Computed values

DFT-r2SCAN run on K2NaV6O13 [C2/m] finished: largest on-site spin moment = 1.340 Bohr magnetons
DFT-r2SCAN run on Li2Cu4FeO4 [P42/nmc] finished: largest on-site spin moment = 3.550 Bohr magnetons
PBE+U run on RbFeB3O6 [P-1, No. 2] finished: largest on-site spin moment = 3.740 Bohr magnetons
DFT-HSE06 run on bismuth iron aluminum oxide (Bi2FeAlO6) [R-3, No. 148], under biaxial strain of +2% in the (0001) plane finished: largest on-site spin moment = 4.217 Bohr magnetons
DFT-PBEsol run on strontium cerium aluminum oxide (SrCeAlO4) [I4mm, No. 107] finished: largest on-site spin moment = 0.836 Bohr magnetons
DFT-HSE06 run on Mn2VSbS5, ultrathin sheet finished: largest on-site spin moment = 4.473 Bohr magnetons
DFT-r2SCAN run on cesium iron hafnium fluoride (CsFeHfF7) [Cmcm, No. 63] finished: largest on-site spin moment = 3.730 Bohr magnetons
DFT-PBE run on LaMnGe3 [P63/mmc] finished: largest on-site spin moment = 2.310 Bohr magnetons
DFT-PBE run on Na4RuIrO6 [C2] finished: largest on-site spin moment = 1.509 Bohr magnetons
DFT-r2SCAN run on calcium copper vanadium fluoride (CaCu2VF8) [I-4, No. 82] finished: largest on-site spin moment = 1.910 Bohr magnetons
PBE+U run on zinc nickel oxide (Zn2Ni3O5) [R-3m, No. 166], ferromagnetic order finished: largest on-site spin moment = 1.750 Bohr magnetons
DFT-PBE run on Hf3V6W4As [P63/mmc] finished: largest on-site spin moment = 0.000 Bohr magnetons
DFT-r2SCAN run on gold iron vanadium oxide (AuFeV2O8) [P21/m, No. 11] finished: largest on-site spin moment = 3.970 Bohr magnetons
DFT-PBE run on CoSnO3 [R-3] finished: largest on-site spin moment = 2.568 Bohr magnetons
PBE+U run on BaSrV2O6 [P63/mmc] finished: largest on-site spin moment = 0.920 Bohr magnetons
DFT-r2SCAN run on LuCoMnO4 [R3m] finished: largest on-site spin moment = 3.773 Bohr magnetons
WC run on titanium vanadium oxide (Ti3VO8) [Immm, No. 71], +1% [010] uniaxial strain finished: largest on-site spin moment = 0.697 Bohr magnetons
PBE+U run on potassium chromium niobium oxide (KCr3NbO9) [Pmn21, No. 31] finished: largest on-site spin moment = 2.440 Bohr magnetons
LDA+U run on NiClI, ultrathin sheet, +1% in-plane biaxial strain finished: largest on-site spin moment = 1.488 Bohr magnetons
DFT-PBE run on manganese aluminum telluride (MnAl2Te4) [Fmm2, No. 42] finished: largest on-site spin moment = 4.591 Bohr magnetons
PBE+U run on calcium cadmium chromium oxide (Ca2CdCrO5) [Cc, No. 9] finished: largest on-site spin moment = 2.120 Bohr magnetons
BLYP run on VSSe, ultrathin sheet, +1% in-plane biaxial strain finished: largest on-site spin moment = 1.088 Bohr magnetons, strain energy per atom = 2.158 meV per atom, mean in-plane stress (σ_xx + σ_yy)/2 (negative in compression) = 1.027 N/m
DFT-r2SCAN run on copper manganese oxide (Cu2MnO4) [Imma, No. 74] finished: largest on-site spin moment = 3.710 Bohr magnetons
PBE+U run on strontium calcium chromium oxide (SrCa3CrO6) [C2/c, No. 15] finished: largest on-site spin moment = 2.060 Bohr magnetons
DFT-PBEsol run on MnNiP2S6 [C2] finished: largest on-site spin moment = 3.962 Bohr magnetons
DFT-HSE06 run on tantalum titanium niobium oxide (TaTi2NbO8) [Pmmm, No. 47] finished: largest on-site spin moment = 0.627 Bohr magnetons
PBEsol+U run on chromia (Cr2O3) [R-3c, No. 167] finished: largest on-site spin moment = 2.463 Bohr magnetons; vs experimental value: ordered moment 2.8 μB (for Cr, 4.2 K)
PBE0 run on CFTS (Cu2FeSnS4) [Fmm2, No. 42] finished: largest on-site spin moment = 3.412 Bohr magnetons
DFT-HSE06 run on barium manganese antimonide (BaMnSb2) [I4/mmm, No. 139], -0.75% [110] uniaxial strain finished: largest on-site spin moment = 4.335 Bohr magnetons; vs experimental value: BaMnSb2 (I4/mmm): ordered moment 3.95 μB (for Mn, at 4 K, by neutron diffraction, on a single crystal)
DFT-r2SCAN run on cesium manganese tin oxide (CsMnSn3O8) [Pc, No. 7] finished: largest on-site spin moment = 3.790 Bohr magnetons
PBE+U run on cesium cobalt nickel fluoride (Cs4Co3NiF12) [I4/mmm, No. 139] finished: largest on-site spin moment = 2.790 Bohr magnetons
DFT-r2SCAN run on indium nickel fluoride (InNiF4) [Pbcn, No. 60] finished: largest on-site spin moment = 1.710 Bohr magnetons